* orthorhombic CoPt (Pmma, orthorhombic): RPA@PBEsol (remark: doubtful: it includes the strain energy of another functional's geometry) formation energy -0.2 eV per atom [experiment: CoPt (P4/mmm): formation enthalpy -25 kJ/mol (thermochemical compilation)]
* trigonal Mo2Ru3Ni (P3m1, trigonal), +2.25% [11-20]/[1-100] shear strain: r²SCAN theoretical band gap 0.0 eV
* cubic K3NbSe4 (I-43m, cubic): r²SCAN (remark: without LO-TO splitting) highest zone-center phonon frequency 306 cm⁻¹
* cubic B4As3N (P-43m, cubic): rev-vdW-DF2 theoretical band gap 0.2 eV